Experimentally, WO3 (P21/c) has a volume of 13.24 Å³/atom (diffraction). According to r²SCAN+rVV10, orthorhombic WO₃ in Cmcm has a mean atomic volume of 13.5 Å^3/atom.
At the r²SCAN+rVV10 level, orthorhombic NbI₄ in Cmc2₁ shows a mean atomic volume of 36.5 Å^3/atom.